Zn2In2S5 (R3m): calculated and measured properties

### Volume
| source | value | notes |
|---|---|---|
| rVV10 | 22.88 Å³/atom | calculated |
| HSE | 22.28 Å³/atom | calculated |
| revPBE | 23.69 Å³/atom | calculated |
| rev-vdW-DF2 | 22.22 Å³/atom | calculated |
| optB88-vdW | 22.55 Å³/atom | calculated |
| B3LYP | 23.55 Å³/atom | calculated |
| RPBE | 24.06 Å³/atom | calculated |
| PBEsol+D3(BJ) | 20.91 Å³/atom | calculated |
| r²SCAN | 22.13 Å³/atom | calculated |
| GGA-PBE | 22.84 Å³/atom | calculated |
| PBE0 | 22.23 Å³/atom | calculated |
| PBE+D3 | 21.82 Å³/atom | calculated |
| GGA-PBEsol | 21.59 Å³/atom | calculated |
| DFT-LDA | 20.89 Å³/atom | calculated |
| measured | 22.00 Å³/atom | diffraction |